{"compound": "PtRhCuAl3", "space_group": "Pmm2", "system": "on the lattice of PtAgCuAl3", "method": "HISS", "density of states within about 0.2 eV of the Fermi energy [states/eV per atom]": 0.364}
{"compound": "orthorhombic AgCNS", "space_group": "Pnnm", "system": "ε_biax = +1.5% in the (001) plane", "method": "LDA", "mean atomic volume [Å³/atom]": 18.4, "lab value": "unstrained AgCNS (Pnnm): volume = 20.16 Å³/atom (diffraction)"}